Simulation summary

MS1 run on CuHg2BSe2S2 (P1) finished: calculated band gap E_g = 0.22 eV
OFR2 run on Ta₂Ir₅RuSi₄ (I4/mmm) finished: calculated band gap E_g = 0.00 eV
HSE06 run on Ta6W5Al (C2/m), Re substituting for W (site 3 of 3), 1 in 10 finished: substitutional energy = -1.09 eV
HSE06+D3(BJ) run on Ag₂Bi₂O₂SSe (P4mm), P(S) center, 1 in 4 finished: calculated width of the largest electronic gap close to E_F = 0.725 eV, calculated HOMO-LUMO energy gap ΔE_HL = 0.000 eV, highest spin moment of any atom = 0.369 μB
PET-OMAD-S (machine-learned potential) run on cubic BAs finished: mean atomic volume = 13.6 Å3/atom [measured: volume 13.63 Å³/atom (diffraction)]
HSE06 run on CuAl7 (P1), neutral C interstitial, 32-atom cell finished: density of states within about 0.4 eV of the Fermi energy = 0.311 states/eV per atom
r²SCAN+SOC run on Hf2ZrAl (P4/mmm), Pb substituting for Al, 1 in 8 finished: density of states within about 0.4 eV of the Fermi energy = 0.824 states/eV per atom
PBEsol run on Y₂PtSi, film with its surfaces parallel to the (001) planes, about 7 Å thick (on the ordered crystal's own axes), with Sc for the outermost Y finished: electron work function = 3.21 eV
PBEsol run on (001) CaSe₂O₅ surface (C2/c), 13.4 Å film finished: E_surf = 0.22 J/m²
HSEsol run on (101) SrRuGa surface (P4/nmm), 11.3 Å film finished: calculated band gap E_g = 0.00 eV
MACE-MPA-0 (machine-learned potential) run on Zn₂HfO₄ (C2/m) finished: shear modulus (VRH average) = 41.58 GPa, VRH Young's modulus = 112.1 GPa, Hill-averaged Poisson ratio = 0.348, polycrystalline longitudinal sound velocity = 5.154 km/s, polycrystalline transverse sound velocity = 2.488 km/s, Debye temperature derived from elastic moduli = 352.4 K
r2SCAN run on NaNiO2 (Pmmn), (100) surface, 11.2 Å film finished: density of states within about 0.2 eV of the Fermi energy = 0.267 states/eV per atom, spin polarisation in the vicinity of the Fermi level = -24.25 %, highest spin moment of any atom = 1.516 μB
LDA run on AlAsSiS (P3m1), 2D sheet, 2 layers finished: hole conductivity effective mass (directional harmonic mean) = 0.180 m₀
r2SCAN run on Mo2Zn (P-3m1), (10-10) surface, 19.1 Å film finished: electron work function = 3.91 eV
optB88-vdW run on (001) TiTaB₃ surface (Cmcm), 7.7 Å film finished: electron work function = 4.24 eV
PET-OMAD-S (machine-learned potential) run on Ta₃NbW₂C₃ (P3m1), v(W)⁰ center (site 1 of 2), 36-atom cell, from the pure elements finished: E_form = 2.42 eV
PBEsol run on Pt4Pd5Zn4, (110) film, about 14 Å thick (on the ordered crystal's own axes), with Ir for the outermost Pt finished: total magnetic moment per atom = 0.08 μB per atom
N12 run on MgHf₂Ni₄Al (P-3m1) finished: density of states within about 0.2 eV of the Fermi energy = 0.621 states/eV per atom
HSE06 run on KBaHgSb (F-43m) finished: calculated band gap E_g = 1.27 eV
TPSS run on (11-20) LaSeF surface (P6₃/mmc), 8.4 Å film finished: E_vac − E_CBM = 2.83 eV
PBEsol run on Cd₆S₄SeTe (P3m1), v(Cd)⁰ center (site 1 of 6), 36-atom cell (remark: doubtful: the moment doesn't fit the electron count, so bands are partly filled on this k-mesh) finished: total spin moment per cell = 0.667 μB, highest spin moment of any atom = 0.124 μB
PBEsol run on (100) SrRuGe₃ surface (I4mm), 8.9 Å film finished: electron work function = 3.81 eV
LDA run on CuAlSnSe₄ (I-4), Bi(Sn) center, 1 in 5 (remark: doubtful) finished: total spin moment per cell = 0.006 μB, highest spin moment of any atom = 0.000 μB
MS0 run on Hf₂CN (R3m) finished: density of states within about 0.4 eV of the Fermi energy = 0.311 states/eV per atom